{"formula": "ZrPtSi", "sg": "No. 62", "case": "+0.75% isotropic strain within the (001) plane", "xc": "PBEsol", "lattice constant a [Å]": 6.633, "lattice constant b [Å]": 3.916, "lattice constant c [Å]": 7.497, "density [g/cm³]": 10.72, "mean distance to the nearest neighbour [Å]": 2.569, "shortest distance from Si to its first shell of neighbours [Å]": 2.475, "measured": "ZrPtSi (Pnma): a = 6.597, b = 3.902, c = 7.54 Å (powder XRD, on the paper's own axes)"}
{"formula": "TiNbO4", "sg": "No. 115", "case": "pressure: 3 GPa", "xc": "r2SCAN", "volume [Å³/atom]": 10.1}